Ge3Si2C (space group P3m1), +1% biaxial strain in the (10-10) plane, other dimensions held
functional: HISS
energy difference ΔE with respect to the unstrained lattice: 3.056 meV/atom
direction-averaged in-plane stress σip (positive for tension): 2.677 GPa

dhcp Pd
functional: LDA+SOC
average volume per atom: 14.2 Å³/atom
measured: Pd (Fm-3m): volume = 14.71 Å³/atom (diffraction)

MgCu2SiS2TeSe (space group P1)
functional: PET-OMAD-S (machine-learned potential)
K0: 67 GPa

YAgNiGe2 (space group I-4m2)
functional: r2SCAN+rVV10
remark: doubtful: it includes the strain energy of another functional's geometry
heat of formation: -0.50 eV atom⁻¹

SrRh2SiAs (space group I4mm)
functional: DFT (r2SCAN)
c-axis resistivity–mean free path product: 19.10 10⁻¹⁶ Ω m²

In2Al2N3As (space group Cmm2), at 4.5 GPa
functional: PBEsol+D3
average volume per atom: 14.7 Å³/atom

MgPd4Zn2Ga (space group P4/mmm)
functional: DFT (LDA)
remark: doubtful: it includes the strain energy of another functional's geometry
heat of formation: -0.64 eV atom⁻¹

ordered In0.8Ga0.2P0.6Sb0.4 (space group Imm2)
functional: hybrid DFT (HSE06)
calculated direct band gap: 0.421 eV
harmonic mean of the directional hole effective masses: 0.101 m0

Mn5Ru (space group Cmmm)
functional: vdW-DF
remark: doubtful: the run may have ended in a false, metastable or unconverged electronic or spin state
DOS within ~0.2 eV of EF: 1.627 states/eV per atom
spin polarization near EF: 3.90 %
maximum spin magnetic moment on a single atom: 0.111 μ_B

FeNiO3 (space group R-3)
functional: DFT (r2SCAN)
net spin moment: 0.40 μB per atom

ordered Cd0.75Hg0.25S0.5Se0.5 (space group R3m)
functional: Stillinger-Weber (force field)
average volume per atom: 26.3 Å³/atom

HgSbO2I (space group P21/m)
functional: DD-r2SCANH
calculated Eg: 3.12 eV

MoAu (space group Cmme)
functional: DFT (PBEsol)
heat of formation: 0.14 eV atom⁻¹

Zr2PdCu3Al2 (space group P3m1)
functional: hybrid DFT (HSE06)
average volume per atom: 15.9 Å³/atom

SrPbSe2 (space group R-3m)
functional: optB88-vdW
CBM effective mass: 0.22 m0

MnAl (space group Pm-3m), (110)-plane biaxial strain: -0.8%
functional: optPBE-vdW
remark: without LO-TO splitting
highest optical phonon frequency at Γ: 343 cm^-1

Sr3SiO5 (space group I4/mcm)
functional: r2SCAN+D3(BJ)
highest Gamma-point phonon wavenumber of the calculated cell: 950.1 cm^-1

Hf2NiAl (space group Pmm2)
functional: optB86b-vdW
DOS within ~0.2 eV of EF: 0.932 states/eV per atom
average electron speed at the Fermi level: 2.188 10⁵ m/s

KRbLaSbSe4 (space group P2/m)
functional: DFT (PBEsol)
heat of formation: -1.22 eV atom⁻¹

InGa4Sb2As3 (space group R3m)
functional: DFT (r2SCAN)
average volume per atom: 26.4 Å³/atom

Nb6IrNi (space group Pm-3)
functional: DFT (r2SCAN)
average volume per atom: 16.7 Å³/atom

ordered Cd0.25Hg0.25Zn0.5Te (space group I-4)
functional: PET-OMat-S (machine-learned potential)
average volume per atom: 32.9 Å³/atom

VSnSSe3 (space group Cm), with the lattice vectors of ZrSnSSe3
functional: optB86b-vdW
net spin moment: 0.17 μB per atom

Sr2AgAuAsPO8 (space group Amm2)
functional: WC
CBM effective mass: 0.39 m0

In4Al2PSb5 (space group P3m1)
functional: DFT (PBEsol)
lowest q = 0 optical phonon frequency ν_opt (minus sign if imaginary): 23.51 cm^-1

GaN (space group R3m), (0001)-plane biaxial strain: -1.6%
functional: hybrid DFT (HSE06)
calculated Eg: 3.18 eV
measured: unstrained GaN (wurtzite): band gap = 3.5 eV (direct, T up to about 10 K)

Hg2CdSeTe2 (space group Cm)
functional: hybrid DFT (HSE06)
calculated Eg: 0.29 eV

ZnSbSe2S (space group P-1)
functional: MACE-MPA-0+D3(BJ) (machine-learned potential)
lowest q = 0 optical phonon frequency ν_opt (minus sign if imaginary): -43.69 cm^-1

B19 VPt, uniaxial strain ∥ [010]: -1.6%
functional: MACE-MPA-0 (machine-learned potential)
average volume per atom: 14.2 Å³/atom
measured: unstrained VPt (P4/mmm): volume = 14.08 Å³/atom (diffraction)

anatase HfO2, under 6 GPa pressure
functional: HSE06+BSE
binding energy of the first direct exciton: 0.541 eV

Na2SnZrSe4 (space group P2/m)
functional: DFT (LDA)
heat of formation: -1.15 eV atom⁻¹

K2ScSbTeS3 (space group Pm)
functional: vdW-DF2
remark: doubtful: it includes the strain energy of another functional's geometry
heat of formation: -1.33 eV atom⁻¹